{"compound": "rhombohedral LiAuH₂", "space_group": "R-3m", "system": "-3% uniaxial strain along [11-20]", "method": "HSE06", "theoretical band gap [eV]": 0.62}
{"compound": "tetragonal Y₂ScInN₄", "space_group": "P4mm", "system": "-1% biaxial strain in the (001) plane", "method": "SCAN0", "theoretical band gap [eV]": 2.45}
{"compound": "triclinic Al₅P₂Sb₂As", "space_group": "P1", "method": "GW (G0W0@r²SCAN)", "theoretical band gap [eV]": 2.00}
{"compound": "orthorhombic Ga₃AlPAs₃", "space_group": "Pmm2", "method": "evGW@r²SCAN", "theoretical band gap [eV]": 2.04}
{"compound": "1T-HfS2", "space_group": "P-3m1", "method": "r²SCAN+rVV10", "theoretical band gap [eV]": 1.36, "measured": "band gap = 1.96 eV"}
{"compound": "YNbO4", "space_group": "Cmc21", "method": "PBEsol", "theoretical band gap [eV]": 3.00, "measured": "YNbO4 (C2/c): band gap = 4.1 eV (powder, absorption edge and luminescence excitation)"}
{"compound": "orthorhombic BrCl (bromine(I) chloride)", "space_group": "Cmcm", "system": "+1% biaxial strain in the (100) plane, other dimensions held", "method": "PBE0", "theoretical band gap [eV]": 3.90}
{"compound": "cubic Ta₂CrFe", "space_group": "Fm-3m", "system": "+2% biaxial strain in the (001) plane", "method": "LDA", "theoretical band gap [eV]": 0.00}
{"compound": "A15 columbium", "method": "PBEsol+DMFT", "theoretical band gap [eV]": 0.00, "measured": "Nb (Im-3m): band gap = 0 eV (a metal, no gap)"}
{"compound": "gamma-indium(II) selenide", "method": "AK13", "theoretical band gap [eV]": 1.64, "measured": "band gap = 1.25 eV (γ, single crystal, 298 K, PL peak energy, exfoliated multilayer flake about 20 nm thick, photoluminescence)"}
{"compound": "tetragonal BaPdInSi₂", "space_group": "I4mm", "method": "rev-vdW-DF2", "theoretical band gap [eV]": 0.00}
{"compound": "NaCl-type magnesium telluride", "method": "PBEsol0", "theoretical band gap [eV]": 1.65, "measured": "MgTe (phase not stated): band gap = 3.5 eV (approximate value)"}
{"compound": "tetragonal Rb₂ZnGeS₄", "space_group": "I-42m", "method": "optB86b-vdW", "theoretical band gap [eV]": 2.35}
{"compound": "B3 magnesium selenide", "system": "+2.4% biaxial strain in the (111) plane, other dimensions held", "method": "PBEsol+D3(BJ)", "theoretical band gap [eV]": 2.36, "measured": "unstrained MgSe (zincblende, F-43m): band gap = 4.0 eV"}
{"compound": "C54 titanium disilicide", "system": "+2.4% uniaxial strain along [001]", "method": "HSE06", "theoretical band gap [eV]": 0.00, "measured": "unstrained TiSi2 (Fddd): band gap = 0 eV (a metal, no gap)"}
{"compound": "K4H2ClBr", "space_group": "P2/m", "system": "at 2 GPa", "method": "HSE06", "theoretical band gap [eV]": 4.99}
{"compound": "monoclinic W₅Ru₃", "space_group": "Pm", "method": "HSEsol", "theoretical band gap [eV]": 0.00}
{"compound": "monoclinic Si₂S₃O", "space_group": "C2", "system": "+3% biaxial strain in the (010) plane, other dimensions held", "method": "HSE06", "theoretical band gap [eV]": 4.48}
{"compound": "hexagonal ordered KSe₀.₅S₀.₅", "space_group": "P6₃mc", "method": "AM05", "theoretical band gap [eV]": 1.25}
{"compound": "cubic Hf₃SnH", "space_group": "Pm-3m", "method": "PBEsol+SOC", "theoretical band gap [eV]": 0.00}
{"compound": "cubic MgPb₃O₄", "space_group": "P-43m", "method": "HISS", "theoretical band gap [eV]": 1.13}
{"compound": "tetragonal Li₃PS₄ (lithium tetrathiophosphate)", "space_group": "I-42m", "system": "on the lattice of Li3PSe4", "method": "r2SCAN", "theoretical band gap [eV]": 3.15}
{"compound": "rhombohedral Pb₂CdSnSe₄", "space_group": "R-3m", "method": "HSE06", "theoretical band gap [eV]": 0.63}
{"compound": "W3Li2", "space_group": "I4/mmm", "method": "HISS", "theoretical band gap [eV]": 0.00}